[HSE06@PBE] ordered Ga0.8Al0.2P (space group Cm, #8), -1% biaxial strain in the (001) plane: theoretical smallest direct gap = 2.753 eV
[HSE06 hybrid DFT] TiSrN2 (space group P4/nmm, #129), at 15 GPa: theoretical smallest direct gap = 1.713 eV; vs measured: TiSrN2 (P4/nmm) at ambient pressure: band gap 1.63 eV (polycrystal, optical absorption edge)
[DFT-LDA] SnZrSr2O6 (space group I4/m, #87): theoretical smallest direct gap = 4.113 eV
[PBE0@PBE] ordered NaTa0.5Nb0.5O3 (space group R3, #146), +1.5% shear strain between [1-100] and [0001]: theoretical smallest direct gap = 7.042 eV
[RPBE] VTaO5 (space group P2/m, #10): theoretical smallest direct gap = 1.101 eV
[HSE06@PBE] Cd2SeTe (space group P3m1): theoretical smallest direct gap = 0.797 eV
[rev-vdW-DF2] Al3B3N5P (space group P3m1, #156): theoretical smallest direct gap = 0.357 eV
[MS2] tetragonal TiBaO3 (space group P4mm, #99), on the lattice of PbTiO3: theoretical smallest direct gap = 2.334 eV; vs measured: unstrained TiBaO3 (tetragonal, P4mm): smallest direct gap 3.13 eV (single crystal, 298 K, from k^2 extrapolation, optical absorption edge)
[DFT (PBEsol)] 4H diamond (C): theoretical smallest direct gap = 5.262 eV; vs measured: C (diamond, Fd-3m): smallest direct gap 7.2 eV (298 K)
[DFT (PBEsol)] ordered Hf0.25Zr0.5Ti0.25O2 (space group C222, #21), +1% biaxial strain in the (001) plane: theoretical smallest direct gap = 3.021 eV
[HSE06+D3(BJ)-ATM] Nb2BiAgO7 (space group I-4m2, #119), at 2.5 GPa: theoretical smallest direct gap = 2.365 eV
[HSE06 hybrid DFT] ordered W0.5Mo0.5O3 (space group P21/m, #11): theoretical smallest direct gap = 3.241 eV